First-principles data

AlNO4 (space group P21) | SCAN (remark: doubtful: it includes the strain energy of another functional's geometry) | E_f -1.12 eV per atom
InGa₄P₂As₃ (space group R3m), (0001)-plane biaxial strain: -1.2% | HSE | atomic volume 22.5 Å^3/atom
Ga₂GeSe (space group I4̄2d), external pressure of 6 GPa | HSE | atomic volume 22.1 Å^3/atom
W₃Mo₅ (space group Fmmm) | HSEsol | computed energy band gap 0.00 eV
Nb2AuC (space group R-3m), +1.5% biaxial strain in the (10-10) plane, other dimensions held | GGA-PBEsol (remark: without LO-TO splitting) | highest-frequency Γ mode without LO–TO splitting 655 cm⁻¹
cadmium diarsenide (space group I4₁22) | HSE (remark: doubtful: it includes the strain energy of another functional's geometry) | E_f -0.15 eV per atom; vs measured: formation enthalpy -23.4 kJ/mol (emf of a molten-salt cell)
Mg₂GeSe₄ (space group I4̄2m) | HSE (remark: doubtful) | harmonic average of the effective mass of holes over crystal directions 1.324 mₑ
ReMoS₃Te (space group P3m1), external pressure of 3 GPa | r2SCAN+D3(BJ)-ATM | DOS within ~0.2 eV of E_F 0.370 states/eV per atom
TaMoS₃Te (space group P3m1) | rev-vdW-DF2 | DOS within ~0.2 eV of E_F 0.466 states/eV per atom
CaPd₂GeSi (space group I4mm) | HSE | DOS within ~0.2 eV of E_F 0.436 states/eV per atom
SrMg3SnN4 (space group Cm) | r²SCAN | E_f -0.74 eV per atom
Ti3Mo3SnGe (space group R3) | r²SCAN | DOS within ~0.2 eV of E_F 0.999 states/eV per atom
CaMoAsO₆ (space group P312) | GGA-PBEsol (remark: doubtful) | stiffness matrix element C44 39.51 GPa | Poisson's ratio ν_H in the Hill approximation 0.306 | longitudinal wave speed c_L in a polycrystal 6.109 km s⁻¹ | transverse wave speed c_T in a polycrystalline solid 3.230 km s⁻¹ | Debye temperature derived from elastic moduli 465.2 K
Zr3CuAu2Ga3Sn3 (space group P-1), -3% biaxial strain in the (010) plane, other dimensions held | HSE | computed energy band gap 0.00 eV
NbVTa₂ (space group Fm3̄m) | GGA-PBEsol | resistivity ρ at 300 K 18.7 μΩ cm
Nb₄Ni (space group Fmmm), external pressure of 8 GPa | GGA-PBEsol (remark: without LO-TO splitting) | highest-frequency Γ mode without LO–TO splitting 269 cm⁻¹